First-principles data

SrAu$_{3}$Zn$_{2}$ in P6/mmm
functional: PBEsol
K$_{0}$: 95 GPa

FeB-type hafnium monosilicide
functional: r2SCAN
volume per atom: 16.9 Å^3/atom
expt.: volume 16.97 Å³/atom (diffraction)

NaAgCdSiS2Se2 in P1
functional: TASK
calculated minimum direct band gap: 2.874 eV

BaScSiF in P4/nmm, +1.5% biaxial strain in the (100) plane
functional: LDA
calculated minimum direct band gap: 0.410 eV

WSeTe in C2/m, -3% biaxial strain in the (100) plane, other dimensions held
functional: r²SCAN+D3(BJ)
electronic DOS in a window of about ±0.2 eV centered on the Fermi energy: 0.243 states/eV per atom
E(ε) − E(0): 31.46 meV atom⁻¹
mean in-plane stress σ$_{∥}$ (positive = tensile): -7.345 GPa

SrCa$_{2}$NSb in P4/mmm
functional: GAM
elastic stiffness coefficient c$_{44}$: 38.40 GPa
Hill-averaged Poisson ratio: 0.165
longitudinal sound velocity v$_{l}$ (polycrystalline): 5.023 km s⁻¹
polycrystalline shear wave velocity: 3.181 km s⁻¹
Θ$_{D}$ (elastic): 352.3 K

AgAcPH in P4/nmm, +2.4% shear strain between [100] and [001]
functional: HSE06
calculated minimum direct band gap: 0.612 eV

BaCoAsO$_{6}$ in P312, on the lattice of BaRhAsO6
functional: PBEsol+SOC
magnetic moment per atom: 0.22 μ_B/atom

HfNb$_{3}$C$_{4}$ in Pm-3m
functional: LDA
K$_{0}$: 317 GPa

Cd3Be2SSe4 in R3m
functional: HISS
volume per atom: 23.0 Å^3/atom

Rb$_{2}$AuCl in R-3m
functional: PBEsol
remark: without LO-TO splitting
highest-frequency Γ mode without LO–TO splitting: 118 cm-1

K$_{2}$SeCl$_{4}$ in I4/mmm
functional: SevenNet-l3i5 (machine-learned potential)
lowest zone-centre optic mode frequency (negative when imaginary): 46.27 cm-1

Mg2Cd3Te5 in R3m
functional: LDA
calculated bandgap: 1.01 eV
expt.: Cd0.6Mg0.4Te (alloy, F-43m): band gap 2.35 eV (film, 5 K)

Cd2ZnSeTe2 in Imm2
functional: Stillinger-Weber (force field)
K$_{0}$: 51 GPa

Y$_{2}$CuAl in P4/mmm
functional: PBEsol
enthalpy of formation: -0.33 eV atom⁻¹

CsKTl2O2 in Cm
functional: DD-r²SCANH
calculated minimum direct band gap: 3.230 eV